formula; space group; case; method; remark; static permittivity; expt.
dolomite CaMgC2O6; R-3; -; GGA-PBEsol; -; 7.9; static permittivity 6.8 (dolomite)
monoclinic Cd2 O5 U1; C2/c; +3% biaxial strain in the (001) plane, other dimensions held; GGA-PBEsol; -; 17.3; -
monoclinic gallium niobate (GaNbO4); P2/c; -; GGA-PBEsol; -; 26.1; -
orthorhombic Cl3 In2 Na1; Immm; -; GGA-PBEsol; -; 25.3; -
trigonal silicon carbide (SiC); P3m1; -; r²SCAN; -; 9.9; SiC (4H, P63mc): static permittivity 9.7 (300 K)
hexagonal zinc sulfide; -; started as wurtzite; GGA-PBEsol; -; 8.8; ZnS (β, F-43m): static permittivity 8.6 (300 K)
trigonal barium antimonate (BaSb2O6); P-31m; -; GGA-PBEsol; -; 10.0; -
trigonal ordered Mg0.5Zn0.5O; P3m1; -; GGA-PBEsol; -; 7.6; -
tetragonal cesium uranate (Cs2UO4); I4/mmm; -; r²SCAN; -; 11.9; -
CdMg2ZnS4; P3m1; -; GGA-PBEsol; -; 8.0; -
GaBN2; P3m1; +2% biaxial strain in the (0001) plane, other dimensions held; GGA-PBEsol; -; 11.5; -
NaAuTeSe2; C2/c; -; GGA-PBEsol; doubtful; 21.8; -
tetragonal Al1 B1 N2; P-4m2; -; GGA-PBEsol; -; 9.7; -
tetragonal Ba2 Hf1 O4; I4/mmm; +1% biaxial strain in the (110) plane, other dimensions held; GGA-PBEsol; -; 36.4; -
orthorhombic Ca4 O8 Si1 Ti1; Cmmm; -; GGA-PBEsol; -; 27.4; -
tetragonal As2 Ga3 Li1 Se2; P-4m2; -; GGA-PBEsol; doubtful; 12.1; -
hexagonal zinc selenide (ZnSe); P63mc; -; GGA-PBEsol; doubtful; 10.2; ZnSe (F-43m): static permittivity 9.1 (unclamped)
trigonal Al1 Ga1 N3 Sc1; P3m1; -; GGA-PBEsol; -; 38.2; -
rhombohedral As7 B6 In1; R3; -; SOGGA; -; 12.0; -
tetragonal yttrium oxytelluride (Y2O2Te); I4/mmm; +2% biaxial strain in the (110) plane, other dimensions held; GGA-PBEsol; -; 29.0; -
trigonal In1 O3 Sn1; P-31m; -; GGA-PBEsol; doubtful; 12.2; -
rosiaite (lead metaantimonate); -; at 7.5 GPa; GGA-PBEsol; -; 13.2; -
orthorhombic Al1 As2 Ga2 P1; Imm2; -; GGA-PBEsol; doubtful; 13.4; -
orthorhombic ordered Sn0.25Si0.75O2; Cmmm; -; GGA-PBEsol; -; 13.8; -
rhombohedral KNbO3; R3m; +2% biaxial strain in the (10-10) plane, other dimensions held; GGA-PBEsol; -; 28.9; unstrained KNbO3 (Amm2): static permittivity 700 (293 K, approximate value)
Ba2Si3O8; P21; +1.5% biaxial strain in the (001) plane, other dimensions held; GGA-PBEsol; -; 10.8; unstrained Ba2Si3O8 (P21/c): static permittivity 8.2 (polycrystal, 98.6% dense, Hakki-Coleman resonator)
HfSi3C4; P-43m; Imm2 order with 50% unlike pairs; GGA-PBEsol; -; 14.3; -
trigonal ordered Na0.5Li0.5NbS2; P-3m1; -; GGA-PBEsol; -; 13.6; -
rhombohedral I1 Na1 O2 Sr2; R-3m; -; GGA-PBEsol; -; 12.1; -
monoclinic lithium triniobate (LiNb3O8); P21/c; -; r²SCAN; -; 34.6; static permittivity 34
orthorhombic H6 Na1 O6 P1; P212121; -; GGA-PBEsol; -; 6.3; -
monoclinic C6 Cl2 F4; P21/c; -; r2SCAN+D3(BJ)-ATM; -; 2.6; -